DFT results

V2Mg15O18 (No. 12) by r2SCAN+U => K0 162 GPa
Ir3Ni3Ca2Sr (No. 5) by DFT-r2SCAN => enthalpy of formation -0.33 eV per atom
indium sulfide bromide(11-23) surface (No. 160) by r2SCAN+rVV10 (remark: perhaps lowered by a distortion) => γ_surf 0.47 J/m²
orthorhombic NiNdO3(0 1 0) surface by DFT-r2SCAN => γ_surf 1.79 J/m²
V2SnBr6 (No. 149) by r2SCAN+rVV10 => mean atomic volume 28.7 Å³/atom
zinc metagermanate (No. 15) by DFT-HSE06 => calculated Eg (direct) 4.44 eV, mass per unit volume 5.08 g/cm³, E_hull (compound itself excluded from the hull) 40 meV per atom
Pd3AgS4 (No. 65) by DFT-r2SCAN => K0 95 GPa
rubidium bromide (No. 63) by r2SCAN+rVV10 => K0 17 GPa; vs lab value: RbBr (NaCl structure, Fm-3m): bulk modulus = 13 GPa (298 K, adiabatic)
Mg2MnO4 (P4122) by DFT-r2SCAN => net magnetization 0.00 μ_B/atom
Ti20Sc4N13 (No. 12) by DFT-r2SCAN => mass per unit volume 4.77 g/cm³, E_hull (compound itself excluded from the hull) 47 meV per atom, cohesive energy per atom 6.14 eV per atom, DOS at the Fermi level 0.48 per eV per atom
Hf5As4(11-20) surface (No. 193) by DFT-r2SCAN => γ_surf 1.13 J/m²
GaZnMgS3Cl(0 0 1) surface (No. 11) by DFT-r2SCAN => ionisation energy 6.97 eV
polonium dioxide (No. 225) by r2SCAN+rVV10 => mean atomic volume 13.4 Å³/atom; vs lab value: volume = 14.93 Å³/atom (diffraction)
Y2RbAsTe2 (No. 194) by r2SCAN+rVV10 => shear modulus G 28 GPa, Young's modulus E 68 GPa
CoTi2(1 0 5) surface (No. 139) by DFT-r2SCAN => γ_surf 2.23 J/m²
Ac3Cu4Ge4 (Immm) by DFT-r2SCAN => K0 83 GPa
FeAg2S3 (No. 9) by DFT-r2SCAN => enthalpy of formation -0.25 eV per atom
PtTe (P63/mmc), (10-11) surface by DFT-r2SCAN => electron work function 4.73 eV
AlCu2BS4 (No. 82) by DFT-r2SCAN => mass per unit volume 3.77 g/cm³, E_hull (compound itself excluded from the hull) 12 meV per atom, cohesive energy per atom 4.37 eV per atom
Al8Mg8La2KCsN16 (No. 87), no spin by DFT-r2SCAN => shear modulus G 82.1 GPa, Young's modulus E 203 GPa
zirconium difluoride (No. 194) by r2SCAN+D4 => mean atomic volume 13.9 Å³/atom
TaAg3Te2Se2(1 0 0) surface (No. 216) by the study of adsorption in HSE06+D4 (starting from r2SCAN+rVV10's structures) => energy of adsorption of sulfur from D4-corrected HSE06 0.76 eV
LaCaAsTe (No. 123) by r2SCAN+rVV10 => enthalpy of formation -1.80 eV per atom
NaCa3AlAs2Se2 (P21/c) by r2SCAN+rVV10 => mass per unit volume 3.63 g/cm³, E_hull (compound itself excluded from the hull) 22 meV per atom, cohesive energy per atom 4.10 eV per atom
V3LaO9 (No. 20) by DFT-r2SCAN => shear modulus G 19 GPa, Young's modulus E 50 GPa
LuCoP (Pnma) by DFT-r2SCAN => mean atomic volume 14.9 Å³/atom
TaSiSb(0 0 1) surface (No. 129) by DFT-r2SCAN => γ_surf 0.83 J/m²
lithium hexafluorobismuthate(0001) surface (No. 147) by HSE06, as a correction to r2SCAN+rVV10 (remark: about 1.0 eV less on a face of like energy) => ionisation potential at the HSE06 level 12.14 eV, depth of the HSE06 conduction band edge below the vacuum level at the most stable surface 9.55 eV
Mo2NbO6 (No. 136) by DFT-r2SCAN => enthalpy of formation -2.31 eV per atom
Ir6Nd2La(0 0 1) surface (No. 74), slab: large by RPBE => energy of nitrogen adsorption with the revised Perdew–Burke–Ernzerhof (RPBE) functional -0.85 eV, energy of oxygen adsorption with the revised Perdew–Burke–Ernzerhof (RPBE) functional -0.81 eV, DFT-RPBE ΔΔE_ads(N − O) -0.04 eV
Y9N11 (No. 123) by DFT-r2SCAN => calculated Eg (direct) 0.56 eV, calculated Eg (with SOC) 0.17 eV
KTe2 (No. 140) by a learned potential, on a structure that the potential relaxed and DFT didn't => V_MLIP (MLIP-relaxed geometry, not DFT-relaxed) 35.60 Å³/atom, energy of formation ΔEf from a machine-learned interatomic potential at the geometry optimized with that potential rather than DFT -0.615 eV per atom, energy relative to competing phases from a machine-learning potential, on a geometry optimized with the potential but not with DFT 71 meV per atom